Computed values

When AlB5Sb6 in Amm2 is calculated with PET-MAD-S 1.6+D3(BJ) (machine-learned potential) (remark: without LO-TO splitting), the top optical phonon is 802 cm⁻¹.

When AuCu3-type Sn3Th in #221 ((001) plane strained biaxially by -2%) is calculated with r2SCAN (remark: without LO-TO splitting), the top optical phonon is 140 cm⁻¹.

When Hf2AgCd in P4mm (-1.5% biaxial strain in the (001) plane) is calculated with PET-OMAD-S (machine-learned potential) (remark: without LO-TO splitting), the top optical phonon is 157 cm⁻¹.

We ran r2SCAN+rVV10 on B1 potassium chloride (remark: without LO-TO splitting) and found that its top optical phonon is 158 cm⁻¹. In the lab, KCl (Fm-3m) shows a highest zone-centre phonon of 145.4 cm⁻¹.

When an atomically thin sheet of tin disulfide (SnS2) (under an in-plane biaxial strain of +3%) is calculated with PW91 (remark: without LO-TO splitting), the top optical phonon is 327 cm⁻¹.

When orthorhombic O4SnTi in #65 is calculated with PBE (remark: without LO-TO splitting), the top optical phonon is 735 cm⁻¹.

When tetragonal O6SnSrTi2 in #99 is calculated with SevenNet-l3i5 (machine-learned potential) (remark: without LO-TO splitting), the top optical phonon is 838 cm⁻¹.

We ran PET-OMAD-S (machine-learned potential) on monoclinic BrCdInS2 in #12 (remark: without LO-TO splitting) and found that its top optical phonon is 277 cm⁻¹.

When cubic Cl6TeTl2 in #225 (+2% strain along [001], no Poisson relaxation) is calculated with LDA (remark: without LO-TO splitting), the top optical phonon is 305 cm⁻¹.

When tetragonal potassium hexafluorobismuthate (KBiF6) in #132 is calculated with PBEsol (remark: without LO-TO splitting), the top optical phonon is 564 cm⁻¹.

We ran PET-OMAD-S+D3(BJ) (machine-learned potential) on trigonal CdO4Zn3 in #156 (under uniaxial strain of +3% in the [0001] direction) (remark: without LO-TO splitting) and found that its top optical phonon is 583 cm⁻¹.

When an atomically thin sheet of HfSSe (under an in-plane biaxial strain of -1%) is calculated with PET-MAD-S 1.6 (machine-learned potential) (remark: without LO-TO splitting), the top optical phonon is 309 cm⁻¹.

When tetragonal Al2Ga in #139 is calculated with PET-OMAD-S (machine-learned potential) (remark: without LO-TO splitting), the top optical phonon is 280 cm⁻¹.

When orthorhombic CdSe2Zn in #26 (keeping the CdZnS2 lattice) is calculated with PBE (remark: without LO-TO splitting), the top optical phonon is 264 cm⁻¹.

When orthorhombic BiK2NbO6 in #25 is calculated with MACE-MPA-0 (machine-learned potential) (remark: without LO-TO splitting), the top optical phonon is 666 cm⁻¹.

When hexagonal BiCu in #194 (under uniaxial strain of +1.2% in the [1-100] direction) is calculated with PBEsol (remark: without LO-TO splitting), the top optical phonon is 204 cm⁻¹.

When a sheet of MoS2 (-0.5% uniaxial strain along a shortest lattice vector) is calculated with PBE (remark: without LO-TO splitting), the top optical phonon is 460 cm⁻¹.

When rhombohedral AlMgO4Sc in #160 (under 8 GPa) is calculated with rigid-ion Morse (force field) (remark: without LO-TO splitting), the top optical phonon is 820 cm⁻¹. When AlMgO4Sc (alloy, R-3m) at ambient pressure is measured, the highest zone-centre phonon is 840 cm⁻¹ (polarised Raman scattering).

When cubic Laves phase HfZn2 is calculated with SevenNet-l3i5 (machine-learned potential) (remark: without LO-TO splitting), the top optical phonon is 253 cm⁻¹.

When tetragonal Pb3S2Se in #139 ((001) plane strained biaxially by -0.5%) is calculated with PET-OMat-S (machine-learned potential) (remark: without LO-TO splitting), the top optical phonon is 173 cm⁻¹.

When an atomically thin sheet of boron nitride (BN) (under an in-plane biaxial strain of +2%) is calculated with Tersoff (force field) (remark: without LO-TO splitting), the top optical phonon is 1544 cm⁻¹.

We ran PET-MAD-S 1.6 (machine-learned potential) on orthorhombic PtSiTi in #62 ((010) plane strained biaxially by +1%) (remark: without LO-TO splitting) and found that its top optical phonon is 419 cm⁻¹.

We ran PBEsol on wurtzite cadmium sulphide ((11-20) plane strained biaxially by +2.4%) (remark: without LO-TO splitting) and found that its top optical phonon is 285 cm⁻¹. When CdS (F-43m) is measured, the highest zone-centre phonon is 246 cm⁻¹ (film, 4.1 nm, 100 K, in situ resonant Raman).

When PbSrTi2O6 in Fm-3m (on the lattice of BaSrTi2O6) is calculated with MACE-MPA-0 (machine-learned potential) (remark: without LO-TO splitting), the top optical phonon is 752 cm⁻¹.

When orthorhombic Al6NbTa in #65 ((010) plane strained biaxially by -0.75%) is calculated with PBEsol (remark: without LO-TO splitting), the top optical phonon is 408 cm⁻¹.

When Sr2TiNbO6 in P4/mmm (+3% biaxial strain in the (001) plane, other dimensions held) is calculated with PBEsol (remark: without LO-TO splitting), the top optical phonon is 635 cm⁻¹.

When trigonal GeSi4Sn in #156 is calculated with r2SCAN (remark: without LO-TO splitting), the top optical phonon is 474 cm⁻¹.

We ran PET-MAD-S 1.6 (machine-learned potential) on tetragonal GaN2Y in #123 (remark: without LO-TO splitting) and found that its top optical phonon is 559 cm⁻¹.

When tetragonal C2NbTa in #123 is calculated with PET-OMat-S (machine-learned potential) (remark: without LO-TO splitting), the top optical phonon is 573 cm⁻¹.

When tetragonal CaLiMg2 in #123 ((001) plane strained biaxially by +3.6%) is calculated with PBEsol (remark: without LO-TO splitting), the top optical phonon is 298 cm⁻¹.

When rhombohedral zinc metastannate (ZnSnO3) in #155 is calculated with PBEsol (remark: without LO-TO splitting), the top optical phonon is 644 cm⁻¹.

We ran PBE on rhombohedral gallium(III) sulfide (Ga2S3) in #167 (remark: doubtful; without LO-TO splitting) and found that its top optical phonon is 353 cm⁻¹. Measurements on Ga2S3 (Cc) find a highest zone-centre phonon of 411 cm⁻¹ (powder, infrared spectroscopy).